MgGa3 (P6_3/mmc, No. 194), Cd atom occupying a Mg lattice site, substituted fraction x = 1/6
functional: r²SCAN
substitution energy E_sub: 0.80 eV

Co2RhIr (Pmm2)
functional: PET-OMat-S (machine-learned potential)
volume per atom: 12.6 Å^3/atom

MgSc4CdAl2 (R-3m, No. 166), Ag atom occupying a Mg lattice site, substituted fraction x = 1/4
functional: r²SCAN
substitution energy E_sub: -0.20 eV

Ba2SrWO6 (R-3, No. 148), neutral W on the Ba site, supercell of 30 atoms
functional: BLYP
cell spin magnetic moment: 2 Bohr magnetons
largest local magnetic moment (spin contribution): 1.357 Bohr magnetons

cubic silicon nitride, neutral N-site vacancy, supercell of 28 atoms
functional: r²SCAN
remark: doubtful
cell spin magnetic moment: 0.499 Bohr magnetons
largest local magnetic moment (spin contribution): 0.106 Bohr magnetons

ZnAl3C3 (R3m, No. 160)
functional: GGA-PBEsol
unit cell dimension a: 3.379 Å
c-axis lattice parameter: 24.75 Å
theoretical density: 3.711 g/cc
average nearest-neighbour interatomic distance: 1.990 Å
minimum interatomic distance: 1.969 Å

Nb3N5(001) surface (Cmcm, No. 63), 15.5 Å thick
functional: LDA
calculated minimum vertical band gap: 0.879 eV

ScZnAlO4 (Imma, No. 74)
functional: PBE0
calculated maximum gap around the Fermi energy: 6.119 eV
calculated energy separation between the highest filled and lowest empty states: 6.119 eV

indium(III) bromide (C2/m, No. 12), isolated sheet, 1-layer
functional: PBE+D3(BJ)
average nearest-neighbour interatomic distance: 2.712 Å
distance between the outermost atomic planes: 3.141 Å
unit cell dimension a: 6.778 Å

Ti2FeCo2Ga (Cmcm, No. 63)
functional: GGA-PBEsol
remark: doubtful: it includes the strain energy of another functional's geometry
energy of mixing ΔE_mix (reference states: Ti2Fe3Ga and Ti2Co3Ga, both in space group P63/mmc): 15.22 meV/atom

HfZrTi4N6 (P-1), neutral O interstitial, 24-atom cell, from the pure elements
functional: r²SCAN
formation energy E_f: 1.11 eV

YMnSi(100) surface (P4/nmm, No. 129), 3.9 Å thick
functional: GGA-PBEsol
work function φ: 3.30 eV

Cd4S3Se (P3m1, No. 156), In atom occupying a Cd lattice site (site 2 of 4), doped with 25% indium
functional: r²SCAN
unit cell dimension a: 4.322 Å
c-axis lattice parameter: 13.55 Å
average bond length at the dopant site (4 nearest neighbors): 2.606 Å
ΔV/V (per-atom volumes): 4.119 %

1T-tin diselenide, isolated sheet, N = 2 layers
functional: LDA
calculated E_gap: 0.58 eV
observed: bulk SnSe2 (P-3m1): band gap = 1.05 eV (approximate value)

Ba2ScTaO6 (P4/mmm, No. 123), neutral H interstitial, 30-atom supercell, referenced to the pure elements
functional: LDA
remark: doubtful: it includes the strain energy of another functional's geometry
formation energy E_f: 2.56 eV

Cd2AsBr(11-20) surface (P3m1, No. 156), 6.7 Å thick
functional: PET-MAD-S 1.6 (machine-learned potential)
surface formation energy: 0.27 J m-2

CdGeI6 (P312, No. 149)
functional: PBE+D3(BJ)
enthalpy of formation: -0.60 eV atom⁻¹

MoSi2-type OsAl2, neutral O interstitial, (001)-oriented, in-plane biaxial strain of -1.6%, supercell size 27 atoms
functional: GGA-PBE
displacement d_max of the most displaced host atom: 0.410 Å

W2MoGe2Si4 (Fmm2), Ti substituting for W (next to 2 Ge and 8 Si), 1 in 6
functional: GGA-PBEsol
substitution energy E_sub: -0.55 eV

α-tungsten monoboride(110) surface (I4_1/amd, No. 141), 4.4 Å thick
functional: GGA-PBE
average nearest-neighbour interatomic distance: 2.043 Å
film thickness measured between the outermost atomic centers: 2.756 Å
minimum interatomic distance: 1.797 Å

silica(010) surface (Cc, No. 9), 4.3 Å thick
functional: HSE06@PBE
ionization energy: 9.69 eV
observed: SiO2 (amorphous): ionisation energy = 9.4 eV

TaNbC2 (R-3m), (11-20) surface, 4.7 Å film
functional: WC
work function φ: 3.94 eV

matlockite-type BaFI (P4/nmm, No. 129)
functional: GGA-PBEsol
calculated maximum gap around the Fermi energy: 3.780 eV
calculated energy separation between the highest filled and lowest empty states: 3.780 eV

Zn3S2Se (R3, No. 146), Ga atom occupying a Zn lattice site (site 2 of 4), substituted fraction x = 1/12
functional: GGA-PBEsol
calculated maximum gap around the Fermi energy: 1.233 eV
calculated energy separation between the highest filled and lowest empty states: 0.000 eV

BiInBr6, neutral Bi on the In site in a sheet, supercell of 32 atoms at an in-plane biaxial strain of +2.4%
functional: HSE
calculated maximum gap around the Fermi energy: 4.008 eV
calculated energy separation between the highest filled and lowest empty states: 4.008 eV

Sb4Se3Te3 (P-1, No. 2)
functional: MACE-MPA-0+D3(BJ) (machine-learned potential)
frequency of the lowest Γ-point optical mode (negative values denote imaginary frequencies): 41.58 cm⁻¹

Mo3ReS6Se2 (Cm, No. 8), neutral Mo-site vacancy (site 2 of 3), supercell of 24 atoms
functional: GGA-PBE
DOS within ~0.4 eV of E_F: 0.403 states/eV per atom

NiSiAs (F-43m)
functional: PET-OMat-S (machine-learned potential)
enthalpy of formation: -0.14 eV atom⁻¹

gadolinium nitride(001) surface (Fm-3m, No. 225), 19.9 Å thick
functional: GGA-PBE
remark: doubtful
DOS within ~0.2 eV of E_F: 0.023 states/eV per atom
spin polarization around the Fermi energy: 91.27 %

germanium dioxide (P6_3/mmc, No. 194)
functional: GGA-PBEsol
remark: doubtful
volume per atom: 20.8 Å^3/atom
observed: GeO2 (P42/mnm): volume = 9.23 Å³/atom (diffraction)

Ga2Al2GeO8(001) surface (C2/m, No. 12), 7.6 Å thick
functional: GGA-PBE
calculated E_gap: 1.28 eV

ScSbO4 (I-4, No. 82), Lu atom occupying a Sc lattice site, substituted fraction x = 1/8
functional: GGA-PBEsol
substitution energy E_sub: 0.08 eV